DFT results

[r2SCAN+rVV10] Li2Ge2TeSe2 (R-3m) (remark: without LO-TO splitting): highest zone-center phonon = 344 cm-1
[r2SCAN+U] NbFeO4 (Pbcn): calculated band gap = 2.3 eV [observed: NbFeO4 (phase not stated): optical gap = 2.05 eV (indirect, photoelectrolysis quantum efficiency)]
[r2SCAN+U] VNbO5 (P2_1/c): shear modulus = 38 GPa, Young's modulus = 85 GPa
[r²SCAN] Ni2MgLu (Fm-3m): volume = 16 Å³/atom
[r²SCAN] NiAs-type VP: reflectance at 58.4 nm by TDDFT = 37.7 %, reflectance at 30.4 nm by TDDFT = 0.09 %, depth of absorption at 58.4 nm by TDDFT = 12.5 nm, depth of absorption at 30.4 nm by TDDFT = 43.3 nm
[r2SCAN+rVV10] Re4TlRb2CsTe10 (R3), temperature: 300: lattice thermal conductivity in its best direction at 300 K by the Boltzmann equation in r2SCAN = 0.16 W/(m K), mean lattice thermal conductivity with one isotope of each element at 300 K by the Boltzmann equation in r2SCAN = 0.16 W/(m K), share of the heat-carrying phonons' scattering that is by four-phonon collisions at 300 K by the Boltzmann equation in r2SCAN = 24.0 %, free path beyond which half of the heat is carried at 300 K by the Boltzmann equation in r2SCAN = 10.5 nm, lattice thermal conductivity along a at 300 K by the Boltzmann equation in r2SCAN = 0.16 W/(m K), lattice thermal conductivity along b at 300 K by the Boltzmann equation in r2SCAN = 0.16 W/(m K)
[r2SCAN+U] CoBaNa2O4 (I-42m): magnetic moment = 0.6 μB/atom
[r²SCAN] Rb2Si4O9 (P-1): energy above competing phases = 23 meV/atom
[r²SCAN] Gd2Ni2O7 (Fd-3m), gap: HSE06, wavelength: 589, thickness: 500: calculated Kane energy of the transition across the least direct gap = 0.07 eV
[HSE06 with independent particles, at long wavelengths] gamma-TeO2, wavelength: 193: long-wave refractive index by independent particles on HSE06's bands = 2.01, long-wave birefringence by independent particles on HSE06's bands = 0.073 [observed: TeO2 (P41212): refractive index = 2.325 (mean index); TeO2 (tellurite, Pbca): size of the birefringence = 0.35 (single crystal, at 671 nm)]
[r²SCAN] NaTa2CN2 (P-3m1), (01-13) surface: surface energy = 1.2 J/m2
[HSE06+D3] CsCdAlAs2 (Pnma): volume = 26 Å³/atom
[HSE06] Sb2Te3 (P-3m1): calculated band gap = 0.6 eV [observed: Sb2Te3 (layered quintuple-layer structure, R-3m): band gap = 0.2 eV (scanning tunneling spectroscopy)]
[r2SCAN+rVV10] ordered SiTe0.5S1.5 (P2_1): bulk modulus = 16 GPa
[r²SCAN] W2Nb3S10 (P-3m1): shear modulus = 27 GPa, Young's modulus = 66 GPa
[r²SCAN] Cu3Hf (Fm-3m): density = 11.03 g/cm³, energy above competing phases = 86 meV/atom, cohesive energy = 4.60 eV/atom, states at Fermi level = 0.58 per eV per atom